DFT-r2SCAN gives NaTcO4 (sodium pertechnetate) (I-42m) a static permittivity of 5.6.

r2SCAN+rVV10 gives NaAsF6 (sodium hexafluoroarsenate) (R-3) a static permittivity of 3.6.

DFT-r2SCAN gives beta-K2SO4-type barium orthosilicate a static permittivity of 16.0.

DFT-r2SCAN gives alpha-boron suboxide a static permittivity of 6.3.

DFT-r2SCAN predicts that SeO2 (selenium dioxide) (Ama2) has a static permittivity of 9.7.

DFT-r2SCAN predicts that LiNbRhTl (F-43m) has a static permittivity of 39.6.

r2SCAN+D4 predicts that ThNF (thorium nitride fluoride) (P-3m1) has a static permittivity of 17.0.

r2SCAN+rVV10 gives Ba2PtTe (R-3m) a static permittivity of 15.1.

r2SCAN+rVV10 gives K2PtS2 (Immm) a static permittivity of 8.1.

DFT-r2SCAN gives CaAlTaO5 (C2/c) a static permittivity of 27.5.

DFT-r2SCAN predicts that ordered CuAs1.5P0.5 (Pc) has a static permittivity of 18.1.

In the lab, Li3BO3 (P21/c) shows a static permittivity of 5 (ceramic, microwave frequency). r2SCAN+rVV10 gives Li3BO3 (P63/m) a static permittivity of 4.3.

DFT-r2SCAN predicts that KNO (C2/c) has a static permittivity of 8.8.

DFT-r2SCAN gives RbLiHfF6 (Pnma) a static permittivity of 6.3.

DFT (LDA) predicts that BiO6RbTi2 (Imm2) has a static permittivity of 90.8.

DFT-r2SCAN gives Nd14Ti15O39S12 (Cmm2) a static permittivity of 65.6.

r2SCAN+rVV10 predicts that GeI2 (P63mc) has a static permittivity of 39.7.

DFT-r2SCAN gives beta-lutetium borate a static permittivity of 11.8.

r2SCAN+rVV10 predicts that ClF3Hf (P-1) has a static permittivity of 6.2.

Experiment gives Ba2LaNbO6 (C2/m) a static permittivity of 45 (Hakki-Coleman resonator). DFT-r2SCAN predicts that Ba2LaNbO6 (C2/m) has a static permittivity of 47.7.

DFT-r2SCAN gives MgO3Th (Pnma) a static permittivity of 27.6.

Experiment gives KNO3 (Pnma) a static permittivity of 4.37 (powder, 293 K, radio-frequency dielectric measurement). DFT-r2SCAN predicts that KNO3 (potassium nitrate) (C2/c) has a static permittivity of 5.0.

r2SCAN+rVV10 gives PbS2Sn (Pmc2_1) a static permittivity of 34.0.

r2SCAN+rVV10 predicts that CsGeTaS5 (P1) has a static permittivity of 14.4.